Calculated properties

With LDA, we obtain for Bi2AlS4I [C2/m] (+2% biaxial strain in the (001) plane) a volume of 24.8 Å3/atom.
With CHGNet 0.3.0 (machine-learned potential), we obtain for CoPtNi3Al5 [I4mm] a volume of 12.5 Å3/atom.
Calculations on Ni3CrS4 [P-43m] with PET-OMat-S (machine-learned potential) yield a volume of 17.5 Å3/atom.
Calculations on WAs [I41md] with SevenNet-0 (machine-learned potential) yield a volume of 16.6 Å3/atom.
With Stillinger-Weber (force field), we obtain for Zn4TeSSe2 [Cm] a volume of 23.6 Å3/atom.
Calculations on Zn2Ni9Fe [P4/mmm] with PET-OMat-S (machine-learned potential) yield a volume of 11.2 Å3/atom.
Calculations on GaIn3Se4 [P3m1] with PET-OMat-S+D3(BJ) (machine-learned potential) yield a volume of 28.1 Å3/atom.
With GGA-PBEsol, we obtain for Bi2NiRuTi2 [I-42d] a volume of 19.0 Å3/atom.
With MACE-MPA-0 (machine-learned potential), we obtain for Nb2La5O12 [C2/m] (under uniaxial strain of +1.5% in the [100] direction) a volume of 15.8 Å3/atom.
Calculations on Ag3AuCa [I4mm] with GGA-PBEsol yield a volume of 20.8 Å3/atom.
With GGA-PBEsol, we obtain for Al2Ag2Co [R3m] (spin polarisation off) a volume of 14.7 Å3/atom.
Calculations on RhSrAs [P213] with SevenNet-0 (machine-learned potential) yield a volume of 23.6 Å3/atom.
Measurements on unstrained CdSe (P63mc) find a volume of 28.05 Å³/atom (diffraction). Calculations on wurtzite cadmium selenide (under uniaxial strain of +2.4% in the [1-100] direction) with optB88-vdW yield a volume of 30.2 Å3/atom.
Calculations on Mo4CoPt2Ni [Amm2] with r²SCAN yield a volume of 14.1 Å3/atom.
Calculations on Cu2BeGeS4 [Aem2] with HSE06 yield a volume of 17.4 Å3/atom.
Calculations on TaHf2B6 [P6/mmm] with GGA-PBEsol yield a volume of 9.5 Å3/atom.
Experiment gives C10H6O6 (C2/c) at ambient pressure a volume of 10.47 Å³/atom (296 K, diffraction). With HSE06+D3(BJ), we obtain for C10H6O6 [C2/c] (P = 1.5 GPa) a volume of 9.3 Å3/atom.
Calculations on Li2CdSiS2Se2 [Fmm2] with GGA-PBEsol yield a volume of 21.8 Å3/atom.
Calculations on SnY2N [P63/mmc] with r²SCAN yield a volume of 20.8 Å3/atom.
Calculations on Nb3GeO6 [P6322] (-0.8% biaxial strain in the (0001) plane) with GGA-PBEsol yield a volume of 12.8 Å3/atom.
Calculations on hafnium trisulfide (HfS3) [P21/m] (under uniaxial strain of -3% in the [100] direction) with r²SCAN+D3(BJ) yield a volume of 19.8 Å3/atom.
Calculations on Ti3Sn [Cmcm] (at 8 GPa) with LDA yield a volume of 16.0 Å3/atom.
With rev-vdW-DF2, we obtain for Bi3SbSe2Te4 [Pm] (ε_biax = +1% in the (010) plane) a volume of 32.9 Å3/atom.
With PET-MAD-S 1.6 (machine-learned potential), we obtain for Cd3SnSeTe3 [Amm2] a volume of 32.9 Å3/atom.
With HSE06, we obtain for Mg2Pb3S3Se2 [Imm2] (+1% biaxial strain in the (001) plane) a volume of 24.6 Å3/atom.
With PET-OMAD-S (machine-learned potential), we obtain for PtPdAgIn [Pmmm] a volume of 16.2 Å3/atom.
Calculations on Ti2YLiO6 [R3] (under uniaxial strain of +1% in the [11-20] direction) with GGA-PBEsol yield a volume of 10.8 Å3/atom.
With PET-MAD-S 1.6 (machine-learned potential), we obtain for Ba3GeAlSn2 [Imm2] a volume of 35.0 Å3/atom.
With MACE-MPA-0 (machine-learned potential), we obtain for Mo3WTa4 [C2/m] a volume of 16.9 Å3/atom.
Calculations on AlCo3Mo2 [Cmmm] with r²SCAN yield a volume of 12.3 Å3/atom.
Measurements on Ag2FeSnS4 (I-42m) find a volume of 22.57 Å³/atom (diffraction). With PET-OMat-S (machine-learned potential), we obtain for Ag2FeSnS4 [Fmm2] a volume of 23.1 Å3/atom.
With PET-OMat-S (machine-learned potential), we obtain for Mo2TaB2 [P4/mbm] (ε_biax = +2.4% in the (001) plane) a volume of 12.3 Å3/atom.